Calculated properties

Within DFT-HSE06, AlTeI (space group Pnma) is found to have a computed least direct gap of 3.08 eV, a computed band gap with spin-orbit coupling of 2.86 eV, a density of 3.92 g/cm³ and an energy above competing phases of -21 meV/atom.
As measured, SrGeO3 (Pm-3m) has a smallest direct gap of 3.5 eV (cubic perovskite) and a band gap of 2.7 eV (cubic perovskite). SrGeO3 (space group Pm-3m) was studied in DFT-HSE06, where its computed least direct gap equals 2.73 eV and its computed band gap with spin-orbit coupling equals 2.01 eV.
In₅Bi₃O₁₂ (space group Ia3̄d) was studied in DFT-HSE06, where its computed least direct gap equals 3.75 eV.
Within r2SCAN+U, SrCrO₄ (strontium chromate) (space group I4₁/a) is found to have a computed least direct gap of 2.79 eV.
pyrite-type ruthenium ditelluride was studied in DFT-HSE06, where its computed least direct gap equals 1.00 eV.
NbCuK₂Se₄ (space group Fddd) was studied in DFT-HSE06, where its computed least direct gap equals 2.70 eV and its computed band gap with spin-orbit coupling equals 2.49 eV.
Cu₃SiO₄ (space group Cccm) was studied in r2SCAN+U+rVV10, where its computed least direct gap equals 1.28 eV.
Within DFT-HSE06, PtPbSe (space group P2₁3) is found to have a computed least direct gap of 0.43 eV.
Ca2NI (space group P63/mmc) was studied in DFT-HSE06, where its computed least direct gap equals 3.43 eV, its computed band gap with spin-orbit coupling equals 3.21 eV, its density equals 4.04 g/cm³ and its energy above competing phases equals -62 meV/atom.
ZnAg₂GeTe₄ (space group I4̄) was studied in DFT-HSE06, where its computed least direct gap equals 0.92 eV, its computed band gap with spin-orbit coupling equals 0.69 eV, its density equals 5.83 g/cm³ and its energy above competing phases equals -14 meV/atom.
Within r2SCANh, ordered GeTe₀.₅Se₀.₅ (space group R3̄m) is found to have a computed least direct gap of 0.50 eV, a density of 6.02 g/cm³ and an energy above competing phases of 122 meV/atom.
Within DFT-HSE06, NiTaK₂Se₄ (space group C2/c) is found to have a computed least direct gap of 2.38 eV and a computed band gap with spin-orbit coupling of 2.37 eV.
Within DFT-HSE06, Y₂PbTe₄ (space group C2/m) is found to have a computed least direct gap of 2.00 eV and a computed band gap with spin-orbit coupling of 1.70 eV.
MgZnSeS (space group P3m1) was studied in DFT-HSE06, where its computed least direct gap equals 3.05 eV, its computed band gap with spin-orbit coupling equals 2.92 eV, its density equals 3.62 g/cm³ and its energy above competing phases equals 19 meV/atom.
Mn₂Ge₃O₈ (space group C2/m) was studied in DFT-HSE06, where its computed least direct gap equals 3.34 eV, its density equals 5.45 g/cm³ and its energy above competing phases equals 6 meV/atom.
Within DFT-HSE06, CdC₂N₂H₁₀Cl₄ (space group P2₁/c) is found to have a computed least direct gap of 4.90 eV.
PtAuAsS2 (space group Cmc21) was studied in DFT-HSE06, where its computed least direct gap equals 0.97 eV and its computed band gap with spin-orbit coupling equals 0.54 eV.
CaIrF6 (space group R-3) was studied in DFT-HSE06, where its computed least direct gap equals 2.20 eV.
CaBa₇Ge₈O₂₄ (space group P1) was studied in DFT-HSE06, where its computed least direct gap equals 5.50 eV, its computed band gap with spin-orbit coupling equals 5.39 eV, its density equals 4.85 g/cm³ and its energy above competing phases equals 36 meV/atom.
ordered Ge₀.₇₅Si₀.₂₅Te (space group Pmn2₁) was studied in DFT-HSE06, where its computed least direct gap equals 0.50 eV and its computed band gap with spin-orbit coupling equals 0.39 eV.
SrLa3MgAlO8 (space group Amm2) was studied in DFT-HSE06, where its computed least direct gap equals 4.26 eV and its computed band gap with spin-orbit coupling equals 4.16 eV.
Within DFT-HSE06, Mg2Ga2Ti2O9 (space group P-3c1) (no spin) is found to have a computed least direct gap of 4.76 eV and a density of 4.72 g/cm³.
Within HSEsol, CaSiTeO₆ (space group P312) is found to have a computed least direct gap of 6.02 eV, a density of 4.66 g/cm³ and an energy above competing phases of -13 meV/atom.
Within DFT-HSE06, LiMoO₆P (space group Pna2₁) is found to have a computed least direct gap of 4.13 eV.
Sc2O2S (space group P63/mmc) was studied in DFT-HSE06, where its computed least direct gap equals 3.78 eV.
YNaTe₄ (space group P4/nbm) was studied in DFT-HSE06, where its computed least direct gap equals 1.67 eV.
Experiment gives ZnErCsTe3 (Cmcm) a band gap of 2.12 eV (orthorhombic, approximate) and a band gap of 2.12 eV (approximate value). Within DFT-HSE06, ZnErCsTe₃ (space group Cmcm) (remark: 4f levels left out) is found to have a computed least direct gap of 2.16 eV and a computed band gap with spin-orbit coupling of 1.91 eV.
YAs₁₅O₂₄ (space group Pm) was studied in DFT-HSE06, where its computed least direct gap equals 3.48 eV.
When ZnS0.2Se0.8 (P63mc) is measured, the band gap is 2.84 eV (nanostructure, UV-vis absorption edge). Within DFT-HSE06, Zn5Se4S (space group I-4) is found to have a computed least direct gap of 2.64 eV and a computed band gap with spin-orbit coupling of 2.52 eV.
Tl₄GeI₆ (space group P4/mnc) was studied in DFT-HSE06, where its computed least direct gap equals 2.61 eV and its computed band gap with spin-orbit coupling equals 1.95 eV.
Ti2Sn3O10 (space group Cmm2) was studied in DFT-HSE06, where its computed least direct gap equals 3.65 eV, its computed band gap with spin-orbit coupling equals 3.65 eV, its density equals 5.98 g/cm³ and its energy above competing phases equals 39 meV/atom.
Na₂HoMoO₈As (space group Ibca) was studied in DFT-HSE06 (remark: 4f levels left out), where its computed least direct gap equals 5.79 eV and its computed band gap with spin-orbit coupling equals 5.78 eV.